DFT results

Crystal & Functional & Volume per atom [Å³ per atom] & experimental value \\
\hline
Bi2Te3-type indium(III) telluride & PBE+D3(BJ) & 30 & In2Te3 (F-43m): volume = 35.18 Å³/atom (diffraction) \\